Simulation summary

Formula & Space group & Case & Theory & Cell volume per atom [A^3/atom] & expt. \\
\hline
Zn3SnS4 & P4/mmm & - & DFT-HSE06 & 18 & - \\
Rh3P3I4Cl2 & Cm & - & MACE-MPA-0+D3(BJ) (machine-learned potential) & 25 & - \\
Ba2IrO4 & I4/mmm & +0.5% biaxial strain in the (110) plane & DFT-HSE06 & 15 & - \\
orthorhombic ZnGeN2 & Pna21 & - & AM05 & 11 & volume 11.40 Å³/atom (diffraction) \\
CaPdO3 & C2/m & - & r2SCAN+D3(BJ)-ATM & 12 & - \\
Y3Ag2AuCu3In3 & Imm2 & - & DFT-r2SCAN & 20 & - \\
AgCu2In & Ama2 & - & DFT-r2SCAN & 15 & - \\
ordered Mg0.2Cd0.8Te0.2S0.8 & Imm2 & - & BEEF-vdW & 28 & - \\
B19 VPt & Pmma & - & mBEEF & 14 & VPt (P4/mmm): volume 14.08 Å³/atom (diffraction) \\
NbTiMo2 & F-43m & - & LAK & 17 & - \\
In2S2Te & Cc & - & DFT-PBEsol & 30 & - \\
Ca2SnO4 & Pbam & at 9 GPa & DFT-r2SCAN & 12 & Ca2SnO4 (Pbam) at ambient pressure: volume 13.02 Å³/atom (diffraction) \\
Zr4MoPd & P4/mmm & - & MACE-MPA-0 (machine-learned potential) & 20 & - \\
CsGeSeS2 & P1 & - & DFT-PBEsol & 31 & - \\
CsInF2Cl2 & P4/mmm & - & DFT-PBEsol & 25 & - \\
cubic BaSi2 & - & +2.4% biaxial strain in the (001) plane & DFT-r2SCAN & 26 & unstrained BaSi2 (P-3m1): volume 25.20 Å³/atom (diffraction) \\
Zn2PN3 & Cmc21 & +1% uniaxial strain along [100] & DFT (LDA) & 10 & - \\
TiMoSi2C4 & P3m1 & at 12 GPa & DFT-r2SCAN & 11 & - \\
CaHOAt & C2/m & - & BEEF-vdW & 24 & - \\
ordered Hf0.75Zr0.25O2 & P-4m2 & - & DFT-PBEsol & 11 & - \\
tiemannite (HgSe) & - & -1% uniaxial strain along [111] & N12 & 29 & unstrained HgSe (F-43m): volume 28.15 Å³/atom (diffraction) \\
LaRu2SiAs & I4mm & - & DFT-r2SCAN & 18 & - \\
ZrSe2 & Cmc21 & - & SCAN+rVV10 & 26 & - \\
ordered BeCdSe1.5S0.5 & Cm & - & r2SCAN+D3(BJ) & 21 & - \\
SrCaMg4In2Sn2 & Amm2 & - & HSE12 & 27 & - \\
TlCu3S2 & C2/m & - & DFT-HSE06 & 19 & - \\
K2CuF2Br2 & C2/m & - & PBEsol+U & 22 & - \\
Ca2CN2Cl2 & C2/m & - & DFT-r2SCAN & 18 & - \\
tetragonal zircon BiVO4 & I41/amd & - & DFT-PBEsol & 14 & volume 14.63 Å³/atom (diffraction) \\
Pd7Pb & I4/mmm & - & DFT-r2SCAN & 16 & - \\
SnMoS4 & Cm & - & r2SCAN+rVV10+SOC & 21 & - \\
SrCaIr4Ge4 & Cmmm & +1.5% biaxial strain in the (001) plane & optB88-vdW & 19 & - \\